DFT results

formula; symmetry; theory; remark; calculated bandgap [eV]; measured
Ag5SnSe5; C2/m; r2SCAN; -; 0.0; -
C4H10I3NOPb; P2_12_12_1, orthorhombic; HSE06; -; 3.8; -
C3H6N2O; I4_1/a, tetragonal; r²SCAN+rVV10; -; 5.5; -
In2LaTlCl6; R3, rhombohedral; HSE06; -; 3.8; -
Sn3Rh4NiLa2; P-4m2, tetragonal; r2SCAN; -; 0.0; -
PuThTl2Se4; P2/m, monoclinic; r²SCAN+rVV10; -; 0.0; -
Mn5LaSi3; Cmcm, orthorhombic; r2SCAN; -; 0.0; -
C12H30O24Sm2; P-1, triclinic; HSE06; 4f levels left out; 4.5; -
GaZn3LuO6; R3m, rhombohedral; HSE06; -; 3.3; -
Rb3SrCd2Cl9; P-3m1; HSE06; -; 4.7; -
Fr2KCdF6; Fm-3m; HSE06; -; 0.3; -
NaAuI4O12; P2_1/c, monoclinic; HSE06; -; 3.6; NaAuI4O12 (P1): band gap = 2.6 eV
Sn3Pt2Sr2; C2/m, monoclinic; r2SCAN; -; 0.0; -
NaCeO(AsO4); C2/c; r2SCAN; -; 2.3; -
Cu2HgSiS4; I-42m; HSE06; -; 1.6; -
Tm6SeO12; R-3, rhombohedral; r2SCAN; 4f levels left out; 2.7; -